First-principles data

| Formula | Symmetry | Case | Method | Remark | Result | experimental value |
|---|---|---|---|---|---|---|
| wurtzite aluminum arsenide | - | -2% biaxial strain parallel to (10-10) | GGA-PBEsol | without LO-TO splitting | top optical phonon 372 cm⁻¹ | unstrained AlAs (zinc blende, F-43m): highest zone-centre phonon = 363 cm⁻¹ (Raman) |
| LiMgSb | P4/nmm | - | optB88-vdW | - | volume 22 Å³ per atom | - |
| AlAs₄GaIn₂ | R3m | -0.75% axial strain in the [0001] direction | PBEsol+D3 | doubtful: so small a gap may close between the k-points | computed band gap 0.1 eV | - |
| Cl₆PRbSn₂ | P4/mmm | -2.4% biaxial strain parallel to (100) | GGA-PBEsol | - | volume 29 Å³ per atom | - |
| Co₆Ge₆Ta | P6/mmm | +1% axial strain in the [1-100] direction | GGA-PBE | - | density of states within about 0.4 eV of the Fermi level 0.777 states/eV per atom; energy relative to the unstrained cell 1.001 meV/atom; uniaxial stress, positive in tension 2.523 GPa | - |
| VFe2Al | Fm-3m | - | GGA-PBEsol | - | volume 11 Å³ per atom | - |
| Ta2O5 | Cmmm | +1.5% uniaxial strain along [100] | GGA-PBE | - | longest distance from O to its first shell of neighbours 2.209 Å; mean transverse strain -0.421 % | - |
| 2H-SiC | P63mc | started as wurtzite | revTPSS | doubtful: it includes the strain energy of another functional's geometry | energy relative to the R3m structure 3.43 meV/atom | - |
| NbP | P63/mmc | - | SevenNet-l3i5 (machine-learned potential) | - | volume 20 Å³ per atom | - |
| Ge5As3 | Pm-3m | - | LDA+SOC | doubtful | density of states within about 0.2 eV of the Fermi level 0.525 states/eV per atom | - |
| TiC3O8 | C2 | - | SevenNet-l3i5+D3(BJ) (machine-learned potential) | - | bulk modulus 68 GPa | - |
| hafnium nitride iodide | - | free-standing 2D crystal | GGA-PBEsol | without LO-TO splitting | top optical phonon 642 cm⁻¹ | - |